First-principles data

DFT (r2SCAN) predicts that hexagonal Pd2 Pt7 (#189) has a C33 of 453.4 GPa, a C44 of 13.97 GPa, a VRH Poisson's ratio of 0.446, a longitudinal sound velocity v_l (polycrystalline) of 3.860 km s⁻¹, a polycrystalline transverse sound velocity of 1.207 km s⁻¹ and a Debye temperature Θ_D from the average sound velocity of 164.7 K.

DFT (r2SCAN) predicts that tetragonal Fe3 O8 Pb2 Y1 (#123) has an average DOS within approximately ±0.4 eV of the Fermi level of 0.194 states/eV per atom, a spin polarization near the Fermi level of -51.18 % and a maximum site-projected spin moment of 4.071 μ_B.

DFT (r2SCAN) gives BaLa2MnS5 (I4/mcm) (spins alternating (101) planes) a maximum site-projected spin moment of 4.180 μ_B and an energy difference ΔE with respect to the ferromagnetically initialised state of -25.20 meV per Mn atom. In experiments on BaLa2MnS5 (I4/mcm), the ordered moment is 4.21 μB (for Mn, at 7 K, by neutron diffraction, on a powder).

HSE06+D3 gives berndtite (SnS2) (#164) a m_e* of 0.45 mₑ.

r2SCAN+rVV10 gives C5N4 (R3c) (+3% biaxial strain in the (11-20) plane) (remark: doubtful) a m_e* of 2.12 mₑ.

PET-MAD-S 1.6 (machine-learned potential) gives tetragonal Ag1 Ca1 Sn2 (#129) a shear modulus (VRH average) of 11.26 GPa, a modulus of elasticity (Hill average) of 31.11 GPa, a C11 of 65.82 GPa, a C12 of 42.82 GPa, a C13 of 31.07 GPa and a C33 of 56.21 GPa.

DFT (r2SCAN) gives rhombohedral Mn1 Pt1 Te1 (#160) (uniaxial strain ε = -1% along [1-100]) a net magnetic moment μ of 0.0 Bohr magnetons per atom.

PBEsol+SOC gives β-NiMn (uniaxial strain ε = -2% along [001]) a net magnetic moment μ of 2.1 Bohr magnetons per atom.

PET-OMat-S (machine-learned potential) gives Ti2VNi3 (R-3m) an E_f of -0.3 eV atom⁻¹.

DFT-PBEsol predicts that Fe3CoPtNi5 (Pm) has a lattice parameter along the a axis of 6.127 Å, a lattice parameter b of 2.532 Å, a lattice parameter c of 7.536 Å, a density ρ of 10.57 g/cm^3, an average nearest-neighbor distance of 2.449 Å and an interaxial angle β in the conventional cell of 106.1 degrees.

DFT (r2SCAN) gives ZrP2O6F2 (P-3m1) (remark: doubtful: it includes the strain energy of another functional's geometry) an E_f of -2.9 eV atom⁻¹.

PBEsol+D3 predicts that CO2-III (#64) has a cell volume per atom of 13 Å³/atom. In experiments on CO2 (Pa-3), the volume is 14.82 Å³/atom (150 K, diffraction).

PET-OMat-S (machine-learned potential) gives orthorhombic Au1 Cu1 Pd4 Sn2 (#47) (under biaxial strain of -4.5% in the (001) plane) (remark: without LO-TO splitting) a top zone-centre optical mode of 218 cm-1.

WC predicts that cubic Fe3 Ge1 (#221) (uniaxial strain ε = -1% along [001]) has a net magnetic moment μ of 1.5 Bohr magnetons per atom. In experiments on unstrained Fe3 Ge1 (cubic, Pm-3m), the saturation moment per atom is 1.65 μB.

PET-OMat-S (machine-learned potential) predicts that rhombohedral Al2 C2 N1 Ti5 (#166) (remark: without LO-TO splitting) has a top zone-centre optical mode of 667 cm-1.

SevenNet-0 (machine-learned potential) gives trigonal Ag2 Bi1 In5 Ni2 (#156) (under biaxial strain of -3% in the (0001) plane) a strain-induced change in total energy of 8.582 meV per atom and a mean biaxial stress (tension positive) of -2.145 GPa.

DFT-PBEsol predicts that tetragonal Ag2 Eu1 Si2 (#139) (under biaxial strain of -0.8% in the (110) plane) has a calculated band gap of 0.0 eV.

DFT (r2SCAN) gives tetragonal Mo1 Si2 (#123) (in the FeSi2 lattice) an average DOS within approximately ±0.2 eV of the Fermi level of 0.598 states/eV per atom and an average Fermi velocity of 3.979 10⁵ m/s.

optPBE-vdW predicts that rhombohedral C5 Hf1 Nb2 Si2 (#160) has an E_f of 0.0 eV atom⁻¹.

GAM predicts that trigonal Nb2 Re2 Se5 Te3 (#156) (in the Pt2Re2Se5Te3 lattice) has a net magnetic moment μ of 0.1 Bohr magnetons per atom.

PET-OMat-S (machine-learned potential) gives Cs2SnClBr5 (I4mm) a lowest Γ-point phonon frequency excluding acoustic modes (imaginary reported as negative) of 18.35 cm-1.

MACE-MPA-0 (machine-learned potential) predicts that monoclinic Cu5 Rh1 (#10) has a K_0 of 148 GPa.

rSCAN gives cubic F3 H1 Li4 (#221) (uniaxial strain ε = +1.5% along [111]) a calculated band gap of 7.7 eV.

BLYP gives trigonal Cl6 Cs1 Mn1 Y1 (#163) a maximum site-projected spin moment of 4.489 μ_B.